rhombohedral ordered Ga0.5Al0.5N in R3m
functional: HSE06+D3
calculated minimum direct energy gap: 4.21 eV
crystal density: 4.87 g/cm³
energy above the lowest-energy combination of other phases: 23 meV atom⁻¹

type-B NiSi2/Si interface with Pt first and a doping concentration of 3 × 10²⁰ cm⁻³
functional: PBEsol
work of separation W_sep: 2.26 J/m^2
depth of EF in the slab's own bands: 0.00 eV

ScAlO3 in R-3
functional: r²SCAN
ion-clamped dielectric constant (r²SCAN): 3.84

hexagonal B2 Ir3 Sr1 in P6/mmm, (10-11) surface plane
functional: RPBE
RPBE adsorption energy of H: -0.62 eV

HgInGaS4 in I-4
functional: r²SCAN+rVV10
crystal density: 5.02 g/cm³
energy above the lowest-energy combination of other phases: 29 meV atom⁻¹
atomisation energy per atom: 3.31 eV atom⁻¹

cubic Al7 Cu16 Tm6 in Fm-3m
functional: r²SCAN
formation energy per atom: -0.42 eV atom⁻¹

orthorhombic Ba3 C1 Ir1 in Immm, (001) surface plane
functional: r²SCAN+rVV10
WF: 2.37 eV

Pb3ZnGe5O14 in P321
functional: r²SCAN
total magnetic moment per atom: 0.00 μB per atom

trigonal Cl2 O3 Si2 in P321
functional: BEEF-vdW
volume: 24.0 Å^3/atom
experiment: Cl2 O3 Si2 (R-3): volume = 20.34 Å³/atom (291 K, diffraction)

braggite PdPt3S4
functional: r²SCAN+rVV10
volume: 17.0 Å^3/atom

orthorhombic In1 Mg2 in Cmcm, (310) surface plane
functional: r²SCAN
surface energy γ: 0.58 J/m^2

NV defect (q = −1) in 3C-SiC with strain components of +1%, +1% and +1% and isotopic fractions of 3.55% carbon-13 and 0.5% silicon-29
functional: r²SCAN with broken-symmetry determinants
singlet-minus-triplet energy difference: 0.19 eV

cubic Er1 Rh2 Y1 in Fm-3m
functional: r²SCAN
crystal density: 9.82 g/cm³
energy above the lowest-energy combination of other phases: 1 meV atom⁻¹
density of states at the Fermi energy: 0.39 per eV per atom

tetragonal Bi1 La1 Zr1 in P4/nmm
functional: PBE
magnetisation μ0M: 0.04 T
absolute spin polarisation at the Fermi level: 15 %
energy of the lowest non-ferromagnetic order relative to the ferromagnetic state: 1 meV per magnetic atom

hexagonal Al1 Ba3 F5 Sn1 in P6_3mc
functional: r²SCAN
total magnetic moment per atom: 0.00 μB per atom

cubic H6 Na2 Ni1 in Fm-3m
functional: r²SCAN
volume: 9.7 Å^3/atom

alpha-TaO(PO4)
functional: r²SCAN
weighted surface energy γ̄ (Wulff shape): 1.04 J/m^2
largest {hkl} Wulff area fraction: 50 %
particle flatness (Wulff model): 2.32
elongation of the equilibrium morphology: 1
Wulff shape sphericity Ψ: 0.78
formation energy ΔEf for a 5 nm crystallite: -2.672 eV atom⁻¹

trigonal Li4 Ni5 O7 in P-3m1
functional: r²SCAN
calculated minimum direct energy gap: 2.74 eV

H2P-Si(O)(O)-Si-H dimer structure (ε = +0.5%)
functional: VASP (PBE, half hole)
ΔEB(O 1s): -0.79 eV
Si 2p CLS (left atom): 2.32 eV

Si:B (N_B = 10^17.1 cm⁻³, T_growth = 1200 °C)
functional: VASP (PBEsol with hybrid band edges)
log10 of the hole concentration in cm⁻³: 17.08
EA − EV: 0.0274 eV
chemical-potential supersaturation: -1.05 eV

Ag/Ag(100) at +2% strain, 270 K and 0.05 ML/s
functional: VASP (PBE)
activation barrier for downward interlayer transport: 0.600 eV
log10 of the number of islands per cm²: 12.43
uncovered fraction of the seed surface after depositing 1 ML: 31.4 %
atoms incorporated in the seed via site exchange: 0.0 %

monoclinic Au1 Bi6 Pt2 in Cm
functional: r²SCAN+rVV10
volume: 26.3 Å^3/atom

GeO2 containing 10^18 Ga atoms/cm³, grown at 1100 °C and anion richness 0.3 (0 = anion-poor, 1 = anion-rich)
functional: our DFT code (r²SCAN)
Fermi energy εF at a temperature of 300 K: 0.119 eV
log₁₀(solubility/cm⁻³): 18.98

CuFe2S6 in P21212
functional: r²SCAN+rVV10
volume: 14.3 Å^3/atom